B2NSb (space group #156)
functional: DFT (PBE)
electronic DOS g(EF): 0.230 states/eV per atom

alpha-GaPO4 (space group P3121), -1.2% biaxial strain in the (0001) plane
functional: DFT-LDA
computed electronic band gap: 4.3 eV
measured: unstrained GaPO4 (P3121): band gap 7.1 eV

A15 Ta3Ge (space group #223)
functional: PET-OMat-S (machine-learned potential)
K0: 180 GPa

MoSeTe, sheet
functional: HSE06@PBE
computed Eg (direct): 1.594 eV

zinc-blende GaAs (space group F-43m), -2% biaxial strain in the (001) plane
functional: DFT-LDA
computed electronic band gap: 0.6 eV
measured: unstrained GaAs (F-43m): band gap 1.42 eV (300 K)

RhAl (space group #194)
functional: DFT-LDA
mean atomic volume: 14 Å³ per atom

CrMoO6 (space group #123)
functional: SevenNet-0 (machine-learned potential)
frequency of the lowest Γ-point optical mode (negative values denote imaginary frequencies): -477.1 cm^-1

CdSn5O6 (space group #99)
functional: rev-vdW-DF2
mean atomic volume: 18 Å³ per atom

Ga2SiTe (space group #156), +1% equibiaxial strain in (0001)
functional: HSE06 hybrid DFT
computed electronic band gap: 0.2 eV

WMo3Se2Te6 (space group P3m1), +1.2% biaxial strain in the (0001) plane
functional: r2SCAN+rVV10
mean atomic volume: 25 Å³ per atom

In2AlGaMg2O8 (space group #6), uniaxial [001] strain of +3%
functional: SevenNet-l3i5 (machine-learned potential)
mean atomic volume: 12 Å³ per atom

Na3AsS4 (space group #114), +2.4% equibiaxial strain in (100)
functional: DFT (PBE)
mean atomic volume: 23 Å³ per atom